Calculated properties

Within rSCAN, L12 Pt3In in Pm-3m is found to have a density of states within about 0.2 eV of the Fermi energy of 0.721 states/eV per atom and an average Fermi velocity of 4.214 10⁵ m/s. the Ta-Al compound TaAl in P-6m2 was studied in DFT (LDA), where its density of states within about 0.2 eV of the Fermi energy equals 0.510 states/eV per atom, its average Fermi velocity equals 5.800 10⁵ m/s, its Hill shear modulus equals 92.12 GPa, its VRH-averaged elastic modulus E equals 233.9 GPa, its elastic stiffness c11 equals 283.1 GPa and its elastic stiffness c12 equals 141.5 GPa. Within DFT-r2SCAN, silver oxide (AgO2) in Immm is found to have a density of states within about 0.2 eV of the Fermi energy of 0.991 states/eV per atom, a direction-averaged Drude plasma frequency of 3.093 eV and a ⟨ρλ⟩ (orientational average) of 11.65 10⁻¹⁶ Ω m². Within r2SCAN+SOC, MoRh in P4/mmm is found to have a density of states within about 0.2 eV of the Fermi energy of 0.508 states/eV per atom. Within DFT-PBEsol, WC-type MoP is found to have a density of states within about 0.2 eV of the Fermi energy of 0.387 states/eV per atom, an average Fermi velocity of 6.274 10⁵ m/s, a Hill shear modulus of 145.7 GPa, a VRH-averaged elastic modulus E of 363.0 GPa, an elastic stiffness c11 of 366.1 GPa and an elastic stiffness c12 of 131.4 GPa. Within AM05, the Ba-Sc-Hg-Al compound BaScHg2Al2 in P-3m1 is found to have a density of states within about 0.2 eV of the Fermi energy of 0.534 states/eV per atom. Within r2SCAN+SOC, V6WSn in Pm-3 (on the lattice of V6WGe) is found to have a density of states within about 0.2 eV of the Fermi energy of 0.743 states/eV per atom. the Ti-Cd compound Ti2Cd in I4/mmm was studied in LDA+SOC, where its density of states within about 0.2 eV of the Fermi energy equals 0.652 states/eV per atom and its average Fermi velocity equals 3.006 10⁵ m/s. Within MS1, yttrium nickel silicide (YNi4Si) in Cmmm is found to have a density of states within about 0.2 eV of the Fermi energy of 0.590 states/eV per atom. Nb3C in Immm was studied in DFT (LDA), where its density of states within about 0.2 eV of the Fermi energy equals 0.759 states/eV per atom and its average Fermi velocity equals 3.340 10⁵ m/s. Within DFT-r2SCAN, the Y-Co-Ga compound YCo4Ga in F-43m (uniaxial strain ε = -2% along [001]) is found to have a density of states within about 0.2 eV of the Fermi energy of 0.954 states/eV per atom, a spin polarization near the Fermi level of -45.27 %, a max. atomic spin moment m_s of 1.810 μB, a strain energy E_s of -2.510 meV/atom and a tension-positive uniaxial stress of 1.421 GPa. In experiments on unstrained YCo4Ga (alloy, P6/mmm), the ordered moment is 1 μB (for Co, 293 K, neutron powder diffraction). yttrium palladium germanide (YPd2Ge2) in I4/mmm (uniaxial strain ε = +0.5% along [100]) was studied in TPSS, where its density of states within about 0.2 eV of the Fermi energy equals 0.506 states/eV per atom. the Ir-Ni compound Ir2Ni in P-3m1 (uniaxial strain ε = -2% along [11-20]) was studied in DFT-r2SCAN, where its density of states within about 0.2 eV of the Fermi energy equals 1.083 states/eV per atom, its average Fermi velocity equals 4.468 10⁵ m/s, its spin polarization near the Fermi level equals -23.04 %, its max. atomic spin moment m_s equals 0.554 μB, its strain energy E_s equals 8.758 meV/atom and its tension-positive uniaxial stress equals -11.06 GPa. Within WC, GeSi6C in P3m1 (biaxial ε_∥ = +0.5%, (0001) plane) is found to have a density of states within about 0.2 eV of the Fermi energy of 0.099 states/eV per atom. Within DFT-r2SCAN, zirconium silicide (Zr2Si) in I4/mcm is found to have a density of states within about 0.2 eV of the Fermi energy of 0.442 states/eV per atom. the Zr-Au-Al compound ZrAu2Al in Fm-3m was studied in N12, where its density of states within about 0.2 eV of the Fermi energy equals 0.342 states/eV per atom and its average Fermi velocity equals 6.892 10⁵ m/s.